GAM gives Li2SrGeSe4 (I-42m) (at 0.5 GPa) a median optical transition energy E<sub>med</sub> of 5.461 eV.
PET-OMat-S (machine-learned potential) gives Bi3MnFeSb3O14 (R-3m) (remark: not the ground state; without LO-TO splitting) a highest Γ-point phonon frequency of 726 cm⁻¹.
HSEsol gives C<sub>4</sub>H<sub>2</sub>N<sub>2</sub>O<sub>4</sub> (P2<sub>1</sub>/c) (at 3 GPa) a calculated band-gap energy of 3.60 eV.
DFT (PBEsol) gives Al<sub>2</sub>TiO<sub>5</sub> (dialuminium titanium pentaoxide) (Pnnm) (at 10 GPa) an electron effective mass m* of 1.92 m₀.
hybrid DFT (HSE06) gives Y4Pt3Ga (Pmm2) (-2% biaxial strain in the (001) plane) a calculated band-gap energy of 0.00 eV.
MS2 gives RhYH<sub>6</sub> (R-3m) (-3% uniaxial strain along [0001]) a calculated E<sub>g</sub> (direct) of 2.753 eV.
r2SCAN+SOC predicts that In4AlAsSb4 (R3m) (remark: doubtful: the gap is so narrow that the bands may be crossed or inverted) has a calculated E<sub>g</sub> (direct) of 0.068 eV.
MS-B86bl gives NaCl-type cadmium(II) telluride (+1.5% biaxial strain in the (110) plane) a V/N of 28.4 Å³/atom. Measurements on unstrained CdTe (F-43m) find a volume of 34.01 Å³/atom (diffraction).
hybrid DFT (HSE06) gives HgCd<sub>4</sub>S<sub>4</sub>Te (Cm) (-1.6% biaxial strain in the (001) plane) a lattice constant a of 13.90 Å, a unit cell dimension b of 4.202 Å, a length of lattice vector c of 10.48 Å, a ρ of 5.576 g/cm³, an avg. NN distance r<sub>NN</sub> of 2.570 Å and a minimum first-shell coordination distance d<sub>min</sub> of S of 2.538 Å.
DFT (r2SCAN) predicts that C<sub>7</sub>Si (P-4m2) has a V/N of 6.7 Å³/atom.
DFT (PBEsol) predicts that Na2MnF4 (Fmmm) has a ρ of 2.900 g/cm³, an avg. NN distance r<sub>NN</sub> of 2.089 Å, a lattice constant a of 5.852 Å, a unit cell dimension b of 5.856 Å, a length of lattice vector c of 11.82 Å and a Na-site bond length averaged over the 9 nearest neighbours of 2.740 Å.
r2SCAN+D3(BJ) gives TiPt2SSe5 (P3m1) (+1% biaxial strain in the (0001) plane) a lattice constant a of 3.675 Å, a length of lattice vector c of 16.39 Å, a ρ of 7.494 g/cm³, an avg. NN distance r<sub>NN</sub> of 2.509 Å, a minimum first-shell coordination distance d<sub>min</sub> of Pt of 2.430 Å and a distance from platinum to the furthest atom in its first coordination sphere of 2.503 Å.
DFT (PBEsol) gives Lu<sub>2</sub>S<sub>2</sub>Te (Immm) a formation enthalpy of -1.80 eV atom⁻¹.
M05-2X gives C14H30Cl2N4O8 (P1) (at 3 GPa) a calculated E<sub>g</sub> (direct) of 9.043 eV.
DFT (PBEsol) gives FeCo2Rh (I-4m2) a net spin moment of 1.47 μB/atom.
PET-MAD-S 1.6 (machine-learned potential) gives GaHgSe<sub>2</sub> (I4/mcm) (at 6 GPa) a V/N of 21.2 Å³/atom.
hybrid DFT (HSE06) predicts that Sr4SbAsBr2 (I-4m2) has a calculated E<sub>g</sub> (direct) of 1.818 eV.
DFT (PBEsol) gives TaVS<sub>4</sub> (P2/c) a S-site bond length averaged over the 3 nearest neighbours of 2.381 Å.
GFN1-xTB (tight binding) predicts that CdPb<sub>3</sub>Te<sub>4</sub> (R-3m) has a V/N of 29.8 Å³/atom.
DFT (PBEsol) gives A15 RhCr<sub>3</sub> (-0.5% biaxial strain in the (001) plane) a DOS within ~0.2 eV of E<sub>F</sub> of 1.571 states/eV per atom, a ΔE vs. the undeformed cell of 0.969 meV per atom and a direction-averaged in-plane stress σ<sub>ip</sub> (positive for tension) of -2.678 GPa.
r2SCAN+D3(BJ) predicts that C<sub>8</sub>H<sub>6</sub>Se<sub>2</sub> (P2<sub>1</sub>/c) has a harmonic average of the effective mass of holes over crystal directions of 2.304 m₀.
MS0 predicts that Mg<sub>2</sub>SnCdO<sub>4</sub> (Pmm2) has a strong optical absorption onset E<sub>onset</sub> at 10 μm⁻¹ of 1.570 eV, a reflectivity at 589 nm of 20.01 %, a 589 nm refractive index of 2.353, an extinction coefficient at 589 nm of 0.725, a 193 nm refractive index of 1.767 and an extinction coefficient at 193 nm of 0.956.
PBEsol+DMFT gives C<sub>4</sub>H<sub>8</sub>CuN<sub>2</sub>O<sub>4</sub> (P2<sub>1</sub>/c) a long-time d-shell moment in the paramagnet (maximum over sites) of 0.807 μB and an instantaneous d-shell moment (maximum over sites) of 0.912 μB.
optB88-vdW gives C<sub>8</sub>H<sub>4</sub>N<sub>2</sub> (P2<sub>1</sub>/c) (at 1 GPa) a calculated band-gap energy of 3.22 eV.